DFT results

With r²SCAN, we obtain for La4Ti3O12 in R-3 (biaxially strained by +2.4% in the (11-20) plane) a volume of 12.7 Å³ per atom. Experimentally, unstrained La4Ti3O12 (R-3) has a volume of 12.33 Å³/atom (diffraction).